First-principles data

* trigonal YScInN$_{3}$ (P3m1, no. 156): DFT (r2SCAN) elastic constant C$_{33}$ 357.7 GPa, elastic constant C$_{44}$ 93.35 GPa, VRH Poisson's ratio 0.254, aggregate compressional wave velocity V$_{P}$ 7.308 km s⁻¹, transverse elastic wave velocity in the polycrystal 4.198 km s⁻¹, elastic Debye temperature θ$_{D}$ 591.7 K
* PdAuSn8 (C222), +2% biaxial strain in the (001) plane, other dimensions held: DFT (PBE) (remark: doubtful: the k-mesh, or the interpolation on it, may be too coarse) mean density of states in a window of roughly ±0.2 eV centred on E$_{F}$ 0.474 states/eV per atom
* rhombohedral PbSnSe$_{2}$ (R$\bar{3}$m, no. 166): LAK (remark: without LO-TO splitting) highest Γ-point phonon frequency 138 cm-1
* In2CN (R-3m): DFT (PBEsol) volume 13.1 A^3/atom
* orthorhombic Bi$_{2}$FeAlO$_{6}$ (Pmm2, no. 25): rev-vdW-DF2 (remark: not the ground state) E$_{f}$ -1.81 eV per atom
* tetragonal CsPbBr$_{2}$Cl (P4/mmm, no. 123), under biaxial strain of +1% in the (110) plane: DFT-LDA a 5.792 Å, c-axis lattice parameter 5.566 Å, theoretical density 4.762 g/cm^3, avg. NN distance r$_{NN}$ 3.075 Å, shortest Cs–X distance (X in the first shell) 4.016 Å, longest Cs–neighbour distance in the first coordination sphere 4.137 Å
* trigonal Cu$_{2}$InGaO$_{4}$ (P$\bar{3}$m1, no. 164), under biaxial strain of -1% in the (10$\bar{1}$0) plane: DFT (PBE) (remark: doubtful) hole effective mass (harmonic mean over directions) 2.984 m_0
* cubic Ga$_{4}$As$_{3}$P (P$\bar{4}$3m, no. 215): PET-OMat-S+D3(BJ) (machine-learned potential) (remark: without LO-TO splitting) highest Γ-point phonon frequency 336 cm-1
* hexagonal SrNi$_{2}$Ag$_{3}$ (P6/mmm, no. 191): DFT (PBEsol) a 5.452 Å, c-axis lattice parameter 4.181 Å, theoretical density 8.156 g/cm^3, avg. NN distance r$_{NN}$ 2.705 Å, shortest Sr–X distance (X in the first shell) 3.148 Å, longest Sr–neighbour distance in the first coordination sphere 3.435 Å
* cubic SrCdHf$_{2}$O$_{6}$ (Fm$\bar{3}$m, no. 225): SCAN (remark: doubtful: the gap is so narrow that the bands may be inverted) electron effective mass 0.19 m_0
* Bi3Sb2Te5 (R-3m): DFT (PBEsol) a 4.735 Å, c-axis lattice parameter 47.99 Å, theoretical density 8.066 g/cm^3, avg. NN distance r$_{NN}$ 3.157 Å, shortest Te–X distance (X in the first shell) 3.121 Å, longest Te–neighbour distance in the first coordination sphere 3.208 Å
* hexagonal LuSc$_{2}$Mn$_{3}$O$_{9}$ (P6$_{3}$cm, no. 185): PBE+U volume 11.7 A^3/atom
* orthorhombic Cu$_{6}$SbAsSe$_{8}$ (Amm2, no. 38), under biaxial strain of +0.75% in the (001) plane: DFT (r2SCAN) mean density of states in a window of roughly ±0.4 eV centred on E$_{F}$ 0.341 states/eV per atom, elastic strain energy 0.543 meV atom⁻¹, half-trace of the in-plane stress tensor (compression negative) 0.535 GPa
* rhombohedral PbZnO$_{2}$ (R$\bar{3}$m, no. 166): DFT-LDA E$_{f}$ -1.19 eV per atom
* orthorhombic MoAg (Cmmm, no. 65), under biaxial strain of -2.4% in the (010) plane: DFT (PBEsol) a 3.608 Å, b-axis length 3.886 Å, c-axis lattice parameter 4.406 Å, theoretical density 10.96 g/cm^3, avg. NN distance r$_{NN}$ 2.652 Å, shortest Ag–X distance (X in the first shell) 2.652 Å
* Ba$_{3}$SO$_{6}$, freestanding sheet: DFT (PBEsol) electron effective mass 0.63 m_0
* hexagonal Ti$_{6}$AlSiC$_{4}$ (P$\bar{6}$m2, no. 187): PET-MAD-S 1.6 (machine-learned potential) volume 12.4 A^3/atom
* rutile germania: DFT-LDA (remark: doubtful) calculated energy band gap 1.86 eV; vs lab value: band gap = 4.68 eV (rutile, 10 K, optical absorption)
* AlBN2 (Pmm2), at 4.5 GPa: rVV10 hole effective mass (harmonic mean over directions) 1.293 m_0
* monoclinic Al$_{2}$NAs (Pm, no. 6): DFT (PBEsol) mean density of states in a window of roughly ±0.4 eV centred on E$_{F}$ 0.081 states/eV per atom
* Hf3ZrO8 (P-4m2), +3% biaxial strain in the (100) plane: WC calculated energy band gap 4.15 eV
* monoclinic Sc$_{2}$InYN$_{4}$ (P2/m, no. 10): DFT (PBE) calculated minimum vertical band gap 0.824 eV
* cubic GdRu$_{2}$ (Fd$\bar{3}$m, no. 227), under biaxial strain of +1.2% in the (001) plane: DFT-LDA volume 17.1 A^3/atom
* InGaAl2N4 (P3m1), +3% uniaxial strain along [0001], other dimensions held: DFT (PBE) (remark: doubtful) static dielectric constant ε$_{0}$ 11.2
* alpha-lead(II) fluoride (Pnma, no. 62), under biaxial strain of +1.2% in the (001) plane: PET-OMAD-S (machine-learned potential) elastic strain energy 1.064 meV atom⁻¹, half-trace of the in-plane stress tensor (compression negative) 0.890 GPa
* MnCoPt3Ni3 (P-4m2): DFT-LDA mean density of states in a window of roughly ±0.2 eV centred on E$_{F}$ 1.426 states/eV per atom, maximum local spin moment 2.818 Bohr magnetons, spin polarisation in the vicinity of the Fermi level 40.50 %
* monoclinic TaNbO$_{5}$ (P2/m, no. 10): DFT (r2SCAN) hole effective mass (harmonic mean over directions) 1.729 m_0
* hexagonal Pd$_{6}$Ge$_{2}$Si (P$\bar{6}$, no. 174): PET-OMAD-S (machine-learned potential) bulk modulus K 169 GPa
* orthorhombic GeSi$_{2}$O$_{6}$ (C222, no. 21), -1% strain applied along the [001] axis: GLLB-SC calculated energy band gap 8.21 eV
* orthorhombic Co$_{3}$Pd$_{3}$In$_{2}$Bi$_{2}$ (Pmm2, no. 25), under biaxial strain of -1% in the (010) plane: PET-OMat-S (machine-learned potential) volume 18.4 A^3/atom
* rhombohedral LaAgSeTe (R3m, no. 160), pressurized to 4 GPa: HSE06@PBE (remark: doubtful: the cells may differ in a second way, such as a distortion that only some of them made, so their differences needn't come from the stated change) calculated minimum vertical band gap 2.212 eV
* Ga6P2As3Sb (P3m1), on the lattice of In6P2As3Sb: DFT (r2SCAN) avg. NN distance r$_{NN}$ 2.510 Å, Ga-site bond distance averaged over the first neighbor shell 2.901 Å